Computed values

Formula; Space group; Case; Theory; Remark; Work function [eV]; observed
NbAu4; I4/mmm; (101) surface, 5.7 Å film; DFT-r2SCAN; -; 4.72; -
(110)-oriented tetragonal Ca5RhPd4 surface; P4/mmm; 7.4 Å slab; DFT-r2SCAN; -; 3.33; -
Ti2Rh3; -; (001) film, about 8 Å thick, with Ni for the outermost Rh; DFT-r2SCAN; -; 4.96; -
(110)-oriented tetragonal IrPtNi3Al5 surface; P4mm; 4.1 Å slab; HSEsol; -; 4.98; -
(001)-oriented monoclinic IrSb2 surface; P21/c; 9.1 Å slab; SCAN; -; 4.72; -
Sc5Si3; I4/mcm; (101) surface, 9.5 Å film; r²SCAN+rVV10; -; 3.49; -
(101)-oriented tetragonal La5Ag4Cu surface; P4/mmm; 3.6 Å slab; DFT-HSE06; -; 3.16; -
Ti4FeNi; -; (110) film, about 8 Å thick, with Cr for the outermost Fe; DFT-HSE06; -; 4.31; -
(10-10)-oriented hexagonal Y3Cu2In3 surface; P-62m; 6.5 Å slab; DFT (LDA); -; 3.56; -
(11-20)-oriented hexagonal Ti4C2SSe surface; P-6m2; 6.4 Å slab; DFT-HSE06; -; 3.95; -
rock-salt TaC; Fm-3m; (001) surface, 4.4 Å film; r²SCAN+rVV10; -; 3.21; work function 4.3 eV ((001) face, experiment quoted from Aizawa)
(0001)-oriented hexagonal ZrZn3 surface; P63/mmc; 8.6 Å slab; DFT-r2SCAN; -; 3.87; -
(11-20)-oriented rhombohedral La2PtAl surface; R3m; 13.6 Å slab; DFT (LDA); -; 3.43; -
(100)-oriented tetragonal TaFePt2 surface; I4/mmm; 7.7 Å slab; rev-vdW-DF2; -; 5.04; -
(010)-oriented orthorhombic Fe5Ni6Cu surface; Cmmm; 10.5 Å slab; DFT-r2SCAN; -; 4.68; -
(001)-oriented cubic Sr2P surface; Fd-3m; 9.3 Å slab; optB88-vdW; -; 2.66; -
(10-10)-oriented hexagonal TiIrP surface; P-62m; 10.7 Å slab; vdW-DF2; -; 4.32; -
(010)-oriented orthorhombic YWO4 surface; Cmmm; 3.4 Å slab; DFT-HSE06; doubtful; 3.28; -
(100)-oriented monoclinic Ta4Mo3 surface; C2/m; 10.1 Å slab; DFT (LDA); -; 3.89; -
Sc2BiSe; R-3m; (10-10) surface, 3.4 Å film; DFT-HSE06; -; 3.96; -
(101)-oriented tetragonal SrNi2Ge2 surface; I4/mmm; 3.8 Å slab; DFT-r2SCAN; doubtful; 4.49; -
rhombohedral NbV3Te8; R-3m; nanosheet, 2 layers thick; rVV10; doubtful: the cells may differ in a second way, such as a distortion that only some of them made, so their differences needn't come from the stated change; 4.93; -
(10-10)-oriented hexagonal MoCr2 surface; P63/mmc; 8.2 Å slab; DFT-r2SCAN; -; 4.48; -
(11-20)-oriented trigonal NiAl5 surface; P-3m1; 5.6 Å slab; DFT-HSE06; doubtful; 4.20; -